- monoclinic Cu2GeS3, (010) slab, 11.1 Å thick layer: DFT-LDA ionization energy 5.28 eV
- NaBiSeTe (R3m), (11-20) surface, 4.4 Å film: LAK ionization energy 5.00 eV
- ordered Ga0.5Al0.5P (P-4m2), (100) slab, 9.7 Å thick layer: HSE06@PBE ionization energy 5.98 eV
- rutile (TiO2), (100) slab, 13.9 Å thick layer: HSE ionization energy 8.60 eV; vs experimental value: TiO2 (P42/mnm): ionisation energy = 8.2 eV ((110) face)
- ordered Sn0.5Ge0.5O2 (Cmmm), (100) slab, 9.7 Å thick layer: GGA-PBE ionization energy 7.97 eV
- ordered AlAs0.5P0.5 (P3m1), (11-20) slab, 5.9 Å thick layer: DFT-LDA ionization energy 5.66 eV
- ordered In0.5Ga0.25Al0.25N (P3m1), (11-20) slab, 5.1 Å thick layer: GGA-PBE ionization energy 5.17 eV
- ordered Sc0.75Al0.25N (R-3m), (11-20) slab, 4.7 Å thick layer: DFT-LDA ionization energy 3.43 eV